DFT-PBEsol gives TaSiC2 [P3m1, #156] a density of 7.935 g/cm3, a mean nearest-neighbor separation of 1.956 Å, an a of 3.196 Å, a length of lattice vector c of 5.515 Å and a mean Ta-site bond distance (CN = 4) of 2.075 Å. EAM (force field) gives Co2Ag3 [R-3m, #166] (remark: without LO-TO splitting) a highest Γ-point phonon frequency of 230 cm⁻¹. GFN1-xTB (tight binding) predicts that InB3P4 [Amm2, #38] has a density of states within about 0.4 eV of the Fermi energy of 0.116 states/eV per atom. RPBE gives cubic PbTiO3 [Pm-3m, #221] a lowest optical-branch frequency at the BZ center (negative for an imaginary mode) of -216.4 cm⁻¹. vdW-DF-cx predicts that MnFePtNi5 [P4/mmm] (-1.5% biaxial strain in the (100) plane) has a density of states within about 0.2 eV of the Fermi energy of 0.846 states/eV per atom, a spin polarization near the Fermi level of -27.59 % and a largest single-site spin moment (m_max) of 3.241 Bohr magnetons. LAK predicts that PbGeSSe [Pmc21, #26] ((010) biaxial strain, ε = -1%) (remark: doubtful: it relaxed to a cell whose proportions differ from the given one's by over 8%) has a volume per atom of 27 Å3/atom. DFT-PBEsol gives Al2PAs [R3m, #160] (at 6 gigapascals) a lowest optical-branch frequency at the BZ center (negative for an imaginary mode) of 72.97 cm⁻¹. When ZnSe (P63mc) is measured, the volume is 22.39 Å³/atom (diffraction). DFT-PBE predicts that wurtzite ZnSe [P63mc, #186] has a volume per atom of 24 Å3/atom. PET-OMat-S (machine-learned potential) gives CoFe [Pm-3m, #221] (+2% strain along [111], no Poisson relaxation) a strain energy of 4.694 meV atom⁻¹ and a σ (uniaxial, tension positive) of 6.358 GPa. In experiments on CdI2 (P63mc), the density is 5.67 g/cm³ and a = 4.24, c = 13.67 Å (Cd(OH)Cl type (C27)). rVV10 predicts that 4H-CdI2 [P63mc] has a density of 5.547 g/cm3, a mean nearest-neighbor separation of 3.043 Å, an a of 4.311 Å, a length of lattice vector c of 13.62 Å and a closest interatomic contact involving cadmium of 3.042 Å. DFT-PBEsol gives LaScTiBiO6 [Pm, #6] a volume per atom of 14 Å3/atom. PBE+U predicts that Cr2SbO5 [I41/amd, #141] has a heat of formation of -1.9 eV/atom. DFT-r2SCAN predicts that HfZrO4 [Pc] (at 8 GPa) has a computed min. direct gap of 4.723 eV. DFT-r2SCAN predicts that YScV2O6 [P-3m1, #164] (ferromagnetic order) has a density of states within about 0.2 eV of the Fermi energy of 0.292 states/eV per atom, a spin polarization near the Fermi level of 93.64 % and a largest single-site spin moment (m_max) of 1.865 Bohr magnetons. PET-OMat-S (machine-learned potential) gives TaNbTe8 [P422, #89] (remark: without LO-TO splitting) a highest Γ-point phonon frequency of 212 cm⁻¹. DFT-PBE predicts that TiTa2 [P-3m1, #164] has a lowest optical-branch frequency at the BZ center (negative for an imaginary mode) of 82.39 cm⁻¹.